First-principles data

Q: What does r²SCAN give for the (20-21) surface of ScSnH (P-6m2)?
A: The surface energy per unit area is 0.99 J/m^2.

Task: estimate the r2SCANh result for Ag4Ir3W(SO4)8 (P-1, no. 2).
Answer: calculated energy band gap 2.08 eV

Task: estimate the r²SCAN result for a neutral O vacancy in Rb2RuO4 (Pnma) (O-rich).
Answer: formation energy 1.99 eV

Task: estimate the PBEsol result for Zr5NbC5 (C2/m, no. 12).
Answer: compression modulus 219 GPa

Q: What does r2SCAN+rVV10 give for InSe (Pnnm, no. 58)?
A: The calculated energy band gap is 0.88 eV.
In experiments on InSe (R3m), the band gap is 1.22 eV (modulated reflectance at room temperature).

Task: estimate the r²SCAN result for AgIn5S8 (Pmma, no. 51).
Answer: enthalpy of formation -0.74 eV atom⁻¹

Q: What does r2SCAN+rVV10 give for La2GaTe (R-3m, no. 166)?
A: The magnetization M is 0.00 μB per atom.

Q: What does r²SCAN give for TiVB2 (Amm2, no. 38)?
A: The magnetization M is 0.00 μB per atom.